DFT results

| Formula | Space group | Case | Functional | Remark | Result |
|---|---|---|---|---|---|
| Ga19Sn5IrO40 | #8 | - | r2SCANh | - | calculated band gap including spin-orbit coupling 1.56 eV; mass per unit volume 6.11 g/cc; energy relative to the most stable decomposition products 17 meV atom⁻¹ |
| Ba4Mo3S7 | #225 | - | r²SCAN | - | modulus of rigidity 21 GPa; E 55 GPa |
| Rb5CoSe4 | #36 | - | HSE | - | calculated band gap 1.84 eV |
| Ga16RhSn6SbO40 | #1 | pH: 7 | a Pourbaix diagram (r2SCAN, with tabulated energies of ions and oxides) | - | Pourbaix decomposition energy at pH 7 and 1.23 V 0.10 eV/atom; atomic fraction lost to dissolution or gas evolution at pH 7 and 1.23 V (excluding O and H) 0.00 %; PBR based on oxygen-containing solid products (pH 7, 1.23 V) 0.9 |
| CsCdZn3Ga3Al2Te3Se9 | #1 | - | the study of doping limits (r2SCAN+rVV10, against HSE06's band edges) | - | p-type pinning level E_pin − E_VBM 1.06 eV; n-type dopability limit below the conduction-band minimum (CBM) 1.09 eV; lower of the n-type and p-type doping limits 1.06 eV |
| LiThAl44Si14 | #83 | - | r²SCAN | - | mass per unit volume 3.18 g/cc; energy relative to the most stable decomposition products 180 meV atom⁻¹; cohesive energy 3.71 eV/atom; D(EF) 0.37 per eV per atom |
| Sr2SnO4 (111) surface | #55 | - | r²SCAN | - | E_vac − E_VBM 4.14 eV |
| ZnSCl2 | #5 | gap: HSE06, wavelength: 589, thickness: 500 | r2SCAN with independent particles and HSE06's gap | - | spread in the absorption edge across light polarizations 0.06 eV; optical absorption coefficient α at 589 nm 0.00 per μm; theoretical maximum solar cell efficiency for a film 500 nm thick 0.0 %; IPA optical dielectric constant 3.00; Abbe number 26.2 |
| LiCuMgSnS4 (101) surface | #82 | - | r²SCAN | may be polar | surface energy γ 0.58 J/m2 |
| luzonite-type InGa3P4 | - | - | HSE | - | V/N 21.6 Å3/atom |
| ZrPtBe | Pnma | - | r²SCAN | - | mass per unit volume 10.82 g/cc; cohesive energy 5.97 eV/atom; D(EF) 0.525 per eV per atom |
| BiTeSe | #12 | - | r2SCAN+rVV10 | - | V/N 32.9 Å3/atom |
| BiZnCl4 | #126 | - | r²SCAN | - | mass per unit volume 4.04 g/cc; energy relative to the most stable decomposition products 10 meV atom⁻¹; cohesive energy 2.68 eV/atom |
| K2CaHgF6 | R3 | - | r²SCAN | - | magnetic moment per atom 0.00 Bohr magnetons per atom |
| Sr5Pt2Ag2Sb4Cl2 | R-3m | - | r2SCAN+rVV10 | - | V/N 27.4 Å3/atom |
| Eu2B2O5 | #2 | - | r²SCAN | - | formation enthalpy -2.96 eV/atom |
| ZnPdO3 | #148 | - | HSE | - | formation enthalpy -0.77 eV/atom |
| Mn2FeRh3PdIn | #31 | - | r²SCAN | - | max. atomic moment 3.99 Bohr magnetons; volume magnetization μ0M 1.35 T; magnitude of the spin polarization at the Fermi level 4 %; lowest energy among non-FM spin configurations, referenced to FM 40 meV per magnetic atom |
| Be3Al2P4 | #121 | - | r²SCAN | - | incompressibility 93 GPa |
| SrCa15LaCu31O64 | #1 | - | r2SCAN+U | - | mass per unit volume 5.07 g/cc; energy relative to the most stable decomposition products 22 meV atom⁻¹ |
| Y3O2 (0001) surface | #194 | - | r²SCAN | - | surface energy γ 0.69 J/m2 |
| Cs8Mo3AsO16 | #2 | - | r2SCAN+U | - | V/N 23.2 Å3/atom |
| Ru2AlGe (110) surface | #225 | - | r²SCAN | - | E_vac − EF 4.72 eV |
| HgCd4S5 | #160 | H in an interstitial position | the study of a defect (r2SCAN, against HSE06's band edges) | - | energy of formation of the defect with the Fermi energy at the gap centre, in the growth limit that favours it 0.71 eV |